Calculated properties

In the lab, SnO2 (Pbcn) shows a = 4.714, b = 5.727, c = 5.214 Å (powder, X-ray diffraction, on the paper's own axes). In the lab, SnO2 (tetragonal, hexagonal or orthorhombic) shows a density of 6.95 g/cm³. scrutinyite-type SnO₂ was studied in DFT (PBE), where its crystal density equals 6.811 g/cm³, its mean nearest-neighbor separation equals 2.059 Å, its a-axis length equals 4.778 Å, its b equals 5.811 Å and its lattice parameter c equals 5.293 Å.